According to r²SCAN, Ti5NiPd4 [P4/mmm] has a mean spins with what they induce (Ni) of 0.37 μB.
According to r2SCAN+rVV10, BaAg2GeSe2S2 [C2] has a rms displacement at 298 K (Ge, a) of 0.102 Å, a rms displacement at 298 K (Ge, b) of 0.095 Å, a rms displacement at 298 K (Ge, c) of 0.102 Å, a rms displacement at 298 K (Se, a) of 0.125 Å, a rms displacement at 298 K (Se, b) of 0.110 Å and a rms displacement at 298 K (Se, c) of 0.113 Å.
According to r2SCAN with spin–orbit coupling, FeRhSi [P4/nmm] has an orbital moments (spins along c, Fe) of 0.046 μB, an orbital moments (spins along c, Rh) of 0.011 μB, an orbital moments (spins along a, Fe) of 0.042 μB and an orbital moments (spins along a, Rh) of 0.014 μB.
At the HSE06 with spin–orbit coupling level, Ti2InC MAX phase shows a undoped Seebeck coefficient (a, 300 K) of 8 μV/K, a undoped Seebeck coefficient (c, 300 K) of 3 μV/K and a undoped Seebeck coefficient (c, 600 K) of -3 μV/K.
At the r2SCAN+rVV10 shifted to the HSE06 gap level, KRuBr5 [P-1] shows a refractive index at 589 nm (at 11° from c) of 3.01, a refractive index at 589 nm (nearly perpendicular to the ac plane) of 3.41 and a refractive index at 589 nm (at 9° from a) of 3.95.
At the r2SCAN with spin–orbit coupling level, K2CuFeCl6 [Fm-3m] shows a magnetic anisotropy constant of -0.050 MJ/m³ and a magnetic anisotropy energy of -0.073 meV per magnetic atom.
At the r²SCAN level, ScPt2Au [P4/mmm] shows a field gradient Vzz (Pt) of -11.5 ×10²¹ V/m² and a field gradient's asymmetry (Pt) of 0.89.
According to r2SCAN with HSE06 band edges, sulfur substituting for nitrogen in zinc-blende InN (in equilibrium with the host's decomposition products) (remark: further charges may be stable; Its formation energy is below zero at every Fermi level, so either the crystal takes up this defect in bulk, or a competing phase that would limit it isn't listed) has a formation energy with Fermi level in mid gap of -0.51 eV.
According to HSE06 with spin–orbit coupling, holes in Sb4O5Cl2 [P21/c] has a highest power factor over relaxation time (with a coefficient of at least 100 microvolt per K, 600 K) of 11 ×10¹⁰ W/(m K² s).
At the r²SCAN level, CaIrVO6 [C2/c] shows a quadrupole coupling size (Ir) of 246 MHz and a highest NQR line (Ir) of 130 MHz.
According to r2SCAN with HSE06 band edges, C on O's site in Ge(TeO3)2 [P21/c] (site 4e at 0.29 0.15 0.99, in the growth that favours it most) has a formation energy with Fermi level at valence band top (charge +4) of -3.13 eV and a formation energy with Fermi level at valence band top (charge +3) of -1.26 eV.
Measurements on CuSCN (rhombohedral beta-CuSCN, R3m) find a smallest direct gap of 3.84 eV (film, UV-vis absorption). According to G0W0 from r2SCAN, plus r2SCAN's shift by spin-orbit coupling, CuSCN [Pbca] (on the r2SCAN structure) has a computed least direct gap of 4.01 eV.
According to r2SCAN with HSE06 band edges, Al on Ge's site in K2Ge(IO3)6 [R-3] (in equilibrium with the phases into which the crystal would decompose) has a formation energy with Fermi level in mid gap of -0.72 eV.
At the r2SCAN+rVV10 level, Au(111) on LiGaO2(100) (β-NaFeO2 structure) (remark: this method failed a lab check: a work of adhesion's change between two substrates) shows a work of separation of 0.65 J/m², a work of adhesion (at most twice the metal's surface energy) of 0.65 J/m² and a contact angle of 118 degrees.
According to r²SCAN, the 189Os Mössbauer resonance in Er4Os7Ge6 [Im-3m] has a mean isomer shift against a source of ¹⁸⁹Ir of 0.08 mm/s.
At the r²SCAN level, the 193Ir Mössbauer spectrum of Sr2IrAuC [P4/mmm] shows a quadrupole splitting (Ir) of -14.34 mm/s, a field gradient Vzz (Ir) of -93.0 ×10²¹ V/m² and a field gradient's asymmetry (Ir) of 0.00.
According to r2SCAN+rVV10 shifted to the HSE06 gap, BaTe2 [C2/c] has a direct absorption at 589 nm of 27 per μm.
According to HSE06 with spin–orbit coupling, Sr2AuP [P21/m] has a undoped Seebeck coefficient with scattering by density of states (600 K) of -874 μV/K and a undoped Seebeck coefficient with scattering by density of states (900 K) of -609 μV/K.
According to GW (G0W0 from r2SCAN), stannite Cu2CdSiTe4 [I-42m] has a computed band gap of 1.35 eV.
At the r2SCAN+rVV10 level, I41md NbAs(001) on C2/c Y2GeO5(20-1) (remark: this method failed a lab check: work of separation) shows a work of separation of 0.56 J/m².
At the r2SCAN with HSE06 band edges level, tungsten substituting for vanadium in β-AgVO3 [Cm] (lattice site 2a (0.42 0 0.64), host decomposition products as atomic reservoirs) (remark: further charges may be stable) shows a formation energy with Fermi level in mid gap of 0.22 eV.
At the r2SCAN with HSE06 band edges level, a calcium-on-tellurium antisite in Ba2CaTeO6 [Fm-3m] shows a unpaired electrons (charge 0) of 2.
According to r²SCAN, Mn2ZnGa [Pmmn] has a computed band gap of 0.00 eV.
According to HSE06 with a spin-orbit shift, BiClTe on In2Se3-tet has a computed lower sheet's gap of 1.504 eV and a computed upper sheet's gap of 1.337 eV.
At the r²SCAN level, the 197Au Mössbauer resonance in MgAg3Au2 [R32] shows a quadrupole splitting (Au) of 0.04 mm/s.
According to r2SCAN+rVV10, the 197Au Mössbauer resonance in AuSnPSe3 [P-1] has a quadrupole splitting (Au) of -3.52 mm/s, a field gradient Vzz (Au) of -33.0 ×10²¹ V/m² and a field gradient's asymmetry (Au) of 0.21.
According to r²SCAN, PbSe2O5 [P21/c] has a rms displacement along one axis at 0 K (Pb) of 0.040 Å, a rms displacement along one axis at 0 K (Se) of 0.043 Å and a rms displacement along one axis at 0 K (O) of 0.070 Å.
At the r²SCAN level, the 197Au Mössbauer resonance in YMg5Au2 [Immm] shows a quadrupole splitting (Au) of 1.54 mm/s, a field gradient Vzz (Au) of 14.5 ×10²¹ V/m² and a field gradient's asymmetry (Au) of 0.08.
At the r²SCAN level, SrBi2Al2O7 [R32] shows a rms displacement along one axis at 0 K (Sr) of 0.042 Å, a rms displacement along one axis at 0 K (Bi) of 0.034 Å, a rms displacement along one axis at 0 K (Al) of 0.046 Å and a rms displacement along one axis at 0 K (O) of 0.064 Å.
At the r²SCAN level, Zn2MnS3 [Cc] shows a rms displacement at 298 K (S, a) of 0.097 Å, a rms displacement at 298 K (S, b) of 0.096 Å and a rms displacement at 298 K (S, c) of 0.097 Å.
At the r2SCAN with spin–orbit coupling level, FeBO3 [P63/mmc] shows a magnetic anisotropy constant of 0.036 MJ/m³ and a magnetic anisotropy energy of 0.013 meV per magnetic atom.
At the r²SCAN level, Ni3Rh3Pt [R-3] shows a field gradient Vzz (Pt) of -3.08 ×10²¹ V/m² and a field gradient's asymmetry (Pt) of 0.00.